First-principles data

rhombohedral CoMoRu4 (R3, #146), +1.6% (0001) biaxial strain, out-of-plane dimension fixed
functional: DFT (PBEsol)
DOS near EF (about ±0.2 eV): 1.214 states/eV per atom
total energy per atom referenced to zero strain: 15.02 meV/atom
average in-plane stress (tensile positive): 10.90 GPa

cubic CoPdSi (F-43m, #216), cell parameters taken from IrPdSi
functional: LDA+SOC
DOS near EF (about ±0.2 eV): 0.746 states/eV per atom
max. atomic spin moment ms: 0.001 μ_B

rhombohedral palladium monotelluride (R3m, #160)
functional: DFT (PBEsol)
DOS near EF (about ±0.2 eV): 0.440 states/eV per atom

TiSTe (P-3m1)
functional: DFT-LDA
DOS near EF (about ±0.2 eV): 0.542 states/eV per atom

hexagonal zirconium monogermanide (P63/mmc, #194)
functional: DFT (PBEsol)
DOS near EF (about ±0.2 eV): 0.161 states/eV per atom
avg. Fermi velocity vF: 5.239 10⁵ m/s
orientationally averaged unscreened plasma frequency: 2.707 eV
ħω_p,ab: 2.449 eV
c-axis Drude plasma frequency: 3.160 eV
directionally averaged resistivity–mean free path product: 43.41 10⁻¹⁶ Ω m²

trigonal Hf2Se4Te2Ti (P3m1, #156), [11-20], [0001] shear strain component = +2.25%
functional: r2SCAN+D3(BJ)
DOS near EF (about ±0.2 eV): 0.218 states/eV per atom
total energy per atom referenced to zero strain: 0.460 meV/atom
shear stress component: 0.251 GPa

rhombohedral AsBiLu2 (R-3m, #166)
functional: DFT-LDA
DOS near EF (about ±0.2 eV): 0.182 states/eV per atom
avg. Fermi velocity vF: 6.915 10⁵ m/s

Ru2Si (Fm-3m), at 12 GPa
functional: optB88-vdW
DOS near EF (about ±0.2 eV): 1.056 states/eV per atom
avg. Fermi velocity vF: 5.093 10⁵ m/s

ZrWCoSi2 (I-4m2)
functional: PBEsol+SOC
DOS near EF (about ±0.2 eV): 0.878 states/eV per atom
max. atomic spin moment ms: 0.928 μ_B
maximum absolute local orbital moment: 0.039 μ_B

hexagonal AsCuLa (P63/mmc, #194)
functional: DFT-LDA
DOS near EF (about ±0.2 eV): 0.800 states/eV per atom

MnRuP4 (P2/m)
functional: r2SCAN+rVV10
DOS near EF (about ±0.2 eV): 0.269 states/eV per atom
spin polarization P close to the Fermi level: -98.09 %
max. atomic spin moment ms: 1.219 μ_B

tetragonal AsSiSrZn2 (I4mm, #107)
functional: optB88-vdW
DOS near EF (about ±0.2 eV): 0.370 states/eV per atom

tetragonal ordered K0.5Li0.5AlSi (P4mm, #99)
functional: HSE06 hybrid DFT
DOS near EF (about ±0.2 eV): 0.102 states/eV per atom

tetragonal In4SbSn (P4mm, #99)
functional: vdW-DF
DOS near EF (about ±0.2 eV): 0.569 states/eV per atom

Ta4W (R-3m), -4.5% uniaxial strain along [11-20], other dimensions held
functional: SOGGA
DOS near EF (about ±0.2 eV): 0.988 states/eV per atom
total energy per atom referenced to zero strain: 39.71 meV/atom
tension-positive uniaxial stress: -16.94 GPa

tetragonal Ag2CoCuN2Sr4 (I4/mmm, #139)
functional: HSE06 hybrid DFT
DOS near EF (about ±0.2 eV): 0.353 states/eV per atom
spin polarization P close to the Fermi level: -17.91 %
max. atomic spin moment ms: 1.843 μ_B

NbAs (R3m)
functional: OFR2
DOS near EF (about ±0.2 eV): 0.569 states/eV per atom
avg. Fermi velocity vF: 3.098 10⁵ m/s

orthorhombic CuNi3Rh2 (Cmmm, #65)
functional: r2SCAN meta-GGA
DOS near EF (about ±0.2 eV): 1.071 states/eV per atom
spin polarization P close to the Fermi level: -55.35 %
max. atomic spin moment ms: 0.899 μ_B

cubic Co4GaY (F-43m, #216), -3% [001] uniaxial strain
functional: AM05
DOS near EF (about ±0.2 eV): 1.442 states/eV per atom
spin polarization P close to the Fermi level: -62.32 %
max. atomic spin moment ms: 1.233 μ_B
lab value: unstrained Co4GaY (alloy, P6/mmm): ordered moment 1.6 μB (for Co, 2 K, powder neutron diffraction)

L12 Fe3Ge
functional: LAK
DOS near EF (about ±0.2 eV): 0.338 states/eV per atom
avg. Fermi velocity vF: 6.238 10⁵ m/s
spin polarization P close to the Fermi level: -0.85 %
max. atomic spin moment ms: 2.802 μ_B
lab value: ordered moment 2.2 μB (for Fe, by magnetisation measurements)

rhombohedral AgPd4 (R-3m, #166)
functional: PBEsol+SOC
DOS near EF (about ±0.2 eV): 1.589 states/eV per atom

tetragonal PPt5Ti (P4/mmm, #123), [110], [001] shear strain component = +1.5%
functional: DFT-LDA
DOS near EF (about ±0.2 eV): 0.617 states/eV per atom
total energy per atom referenced to zero strain: 0.723 meV/atom
shear stress component: 1.043 GPa

tetragonal NiPtTiZn (I-4m2, #119)
functional: r2SCAN meta-GGA
DOS near EF (about ±0.2 eV): 0.432 states/eV per atom
avg. Fermi velocity vF: 1.907 10⁵ m/s
orientationally averaged unscreened plasma frequency: 1.585 eV
ħω_p,ab: 1.719 eV
c-axis Drude plasma frequency: 1.275 eV
directionally averaged resistivity–mean free path product: 64.23 10⁻¹⁶ Ω m²

orthorhombic Al2Cu2MgNiZr3 (Amm2, #38)
functional: DFT (PBEsol)
DOS near EF (about ±0.2 eV): 0.694 states/eV per atom
Hill shear modulus: 57.41 GPa
Young's modulus (Voigt–Reuss–Hill average): 148.9 GPa
νH: 0.297
longitudinal wave velocity of the polycrystalline aggregate: 5.744 km/s
polycrystalline transverse sound velocity: 3.087 km/s

trigonal C2HfNNb2 (P3m1, #156)
functional: DFT (PBEsol)
DOS near EF (about ±0.2 eV): 0.302 states/eV per atom
Hill shear modulus: 194.7 GPa
Young's modulus (Voigt–Reuss–Hill average): 478.7 GPa
single-crystal elastic constant C11: 539.9 GPa
single-crystal elastic constant C12: 139.2 GPa
single-crystal elastic constant C13: 196.4 GPa

orthorhombic MoNZr (Pmn21, #31), cell parameters taken from TiMoN
functional: r2SCAN meta-GGA
DOS near EF (about ±0.2 eV): 0.454 states/eV per atom
orientationally averaged unscreened plasma frequency: 5.029 eV
directionally averaged resistivity–mean free path product: 10.53 10⁻¹⁶ Ω m²

hexagonal NbZr2 (P6/mmm, #191)
functional: DFT (PBEsol)
DOS near EF (about ±0.2 eV): 1.272 states/eV per atom
avg. Fermi velocity vF: 3.300 10⁵ m/s

cubic GeNi7 (Fm-3m, #225), +3.6% (001) biaxial strain, out-of-plane dimension fixed
functional: r2SCAN+rVV10
DOS near EF (about ±0.2 eV): 0.833 states/eV per atom
spin polarization P close to the Fermi level: -59.70 %
max. atomic spin moment ms: 0.870 μ_B
total energy per atom referenced to zero strain: 36.88 meV/atom
average in-plane stress (tensile positive): 14.02 GPa

tetragonal AlNSc2Ti (P4/mmm, #123)
functional: LDA+SOC
DOS near EF (about ±0.2 eV): 0.676 states/eV per atom

RhCu2Zn3 (P4/mmm)
functional: DFT-LDA
DOS near EF (about ±0.2 eV): 0.298 states/eV per atom

AuCu5 (P4/mmm)
functional: HSE06 hybrid DFT
DOS near EF (about ±0.2 eV): 0.224 states/eV per atom

trigonal Cu3O (P-31m, #162), pressurized to 6 GPa
functional: AM05
DOS near EF (about ±0.2 eV): 0.229 states/eV per atom